Calculated properties

Q: What does DFT (PBE) give for MnSbY [Pnma]?
A: The E_f is -0.5 eV/atom.

Experiment gives MgO4Zn3 (alloy, P63mc) a band gap of 3.83 eV (film, optical absorption).
Q: What does PBEsol+U give for MgO4Zn3 [I-42m] (biaxially strained by -3% in the (100) plane)?
A: The calculated band gap is 1.9 eV.